Computed values

r²SCAN+rVV10 run on W2As3 (C2/m), no spin finished: computed VBM–CBM gap = 0.00 eV [measured: W2As3 (C2/m): band gap 0 eV (metallic, no gap)]
r2SCAN run on Sr2ZrReO6 (I4/m) finished: computed VBM–CBM gap = 0.75 eV
HSE06 run on K2RhO3 (Immm) finished: computed VBM–CBM gap = 0.00 eV
r2SCAN run on TiC30Sb3Te6 (P3) finished: computed VBM–CBM gap = 0.00 eV
DD-RSH-CAM with spin-orbit coupling run on rubidium hexafluorogermanate (Rb2GeF6) (I-42m) finished: computed VBM–CBM gap = 8.72 eV
HSE06 run on Li3La3As4 (I-43d) finished: computed VBM–CBM gap = 0.80 eV
r2SCAN run on Sc4Si3 (P21/c) finished: computed VBM–CBM gap = 0.00 eV
r²SCAN+rVV10 run on Ga3Br5 (C2/m) finished: computed VBM–CBM gap = 2.79 eV
HSE06 run on La2Re2O7 (Fd-3m) finished: computed VBM–CBM gap = 2.47 eV
HSE06 run on Hf3Ni3As4 (I-43d) finished: computed VBM–CBM gap = 1.26 eV
r2SCAN run on WNi3Cu2 (Amm2) finished: computed VBM–CBM gap = 0.00 eV
r²SCAN+rVV10 run on BiIn3Te6 (P21/m) (remark: without spin-orbit coupling) finished: computed VBM–CBM gap = 0.13 eV
GW (G₀W₀@r²SCAN) run on Na15Zr8ClO24 (Cm), start: r²SCAN finished: computed VBM–CBM gap = 5.87 eV
r2SCAN run on Cs8TeSe3 (I4/mmm) finished: computed VBM–CBM gap = 2.14 eV
HSE06 run on Mg2TiNbO5N (P1) finished: computed VBM–CBM gap = 4.35 eV
r²SCAN+rVV10 run on LaHfO (Pmma) finished: computed VBM–CBM gap = 0.00 eV